TaV2MoSe6 in R3 by revTPSS (remark: doubtful: the average over energy may be far from the value at the Fermi level itself, and can even change the other way) => spin polarisation near the Fermi level 13.73 %
Sc3Al2InN6 in Pmm2 by vdW-DF2 => electron effective mass 0.46 m_e
MoGeSi in P4/mmm, +1.5% biaxial strain in the (001) plane by PBEsol => volume 14.4 Å³/atom
AlN, sheet by PBEsol => electron affinity 2.44 eV
alpha-iron trifluoride, +3.38% [11-20]/[1-100] shear strain by PBEsol (remark: doubtful) => electron effective mass 5.23 m_e
magnesium germanium nitride in P3m1 by HSE06 => calculated band gap 1.26 eV [experiment: MgGeN2 (Pna21): band gap 4.28 eV (film, optical transmittance)]
AlIn3O6 in Pm by PBEsol => electron effective mass 0.16 m_e
RuCoSnAl in P4mm, -1% equibiaxial strain in (001) by PBEsol => density of states within about 0.2 eV of the Fermi level 0.420 states/eV per atom, spin polarisation near the Fermi level -5.78 %, largest spin moment on one atom 0.311 μB, energy relative to the unstrained cell 3.010 meV/atom, mean in-plane stress, positive in tension -3.490 GPa
RhCo4Ni in P3m1, pressurized to 4 GPa by PBEsol => magnetic moment 1.26 μB/atom
rubidium hexafluoroantimonate in R-3 by LDA => volume 14.6 Å³/atom
InScPI in P4mm, pressurized to 3 GPa by r2SCAN => calculated band gap 0.00 eV
PtRuNi2Si4 in Pm, +1.6% biaxial strain in the (001) plane by r2SCAN => density of states within about 0.2 eV of the Fermi level 0.300 states/eV per atom, energy relative to the unstrained cell 6.342 meV/atom, mean in-plane stress, positive in tension 4.739 GPa